SrCdSn2O6 in R3 by r2SCAN meta-GGA -> volume 12.9 Å³/atom
ScRh5P in P4/mmm by r2SCAN meta-GGA -> volume 14.5 Å³/atom
YCl3 in C2/m by r2SCAN+rVV10 -> volume 30.0 Å³/atom; vs experiment: volume = 31.05 Å³/atom (diffraction)
Ti4MoSb in P3m1 by r2SCAN meta-GGA -> volume 17.1 Å³/atom
AlHf4N3 in P63/mmc by r2SCAN meta-GGA -> volume 13.6 Å³/atom
AgFeSe2 in Pna21 by r2SCAN meta-GGA -> volume 24.1 Å³/atom
CaOsH8 in P422 by r2SCAN meta-GGA -> volume 8.9 Å³/atom
LaMgAs in P4/nmm by r2SCAN meta-GGA -> volume 27.2 Å³/atom
NaCaIBr2 in Cmcm by r2SCAN+rVV10 -> volume 31.4 Å³/atom
NbP in Fm-3m by r2SCAN+rVV10 -> volume 16.1 Å³/atom
YSeF in P4/nmm by r2SCAN meta-GGA -> volume 17.7 Å³/atom; vs experiment: YSeF (Pnma): volume = 21.28 Å³/atom (diffraction)
CaVO2F3 in Cc by r2SCAN meta-GGA -> volume 13.8 Å³/atom
KOs2O6 in Fm-3m by DFT (PBEsol) -> volume 12.2 Å³/atom; vs experiment: KOs2O6 (Fd-3m): volume = 14.25 Å³/atom (diffraction)
PdTl6O2 in P-31m by HSE06 hybrid DFT -> volume 24.4 Å³/atom
NbReO6 in P1 by r2SCAN+rVV10 -> volume 13.1 Å³/atom
CaMn2As2 in I4/mmm by r2SCAN meta-GGA -> volume 20.4 Å³/atom
Zr2AlB2 in P-6m2 by r2SCAN meta-GGA -> volume 14.5 Å³/atom
ZrZnAl2 in I4/mmm by r2SCAN meta-GGA -> volume 17.1 Å³/atom
NaOH·H2O in Pc by rev-vdW-DF2 -> volume 8.7 Å³/atom
La3Si3F2 in Cmcm by r2SCAN+rVV10 -> volume 20.8 Å³/atom
Al(IO3)2F in P4bm by r2SCAN meta-GGA -> volume 14.7 Å³/atom
KH2Cl3 in Imm2 by r2SCAN+rVV10 -> volume 22.2 Å³/atom
Lu2Ni5C3 in P4/mbm by r2SCAN meta-GGA -> volume 12.3 Å³/atom
Zr2Cu2Ga in P4/mbm by r2SCAN meta-GGA -> volume 16.9 Å³/atom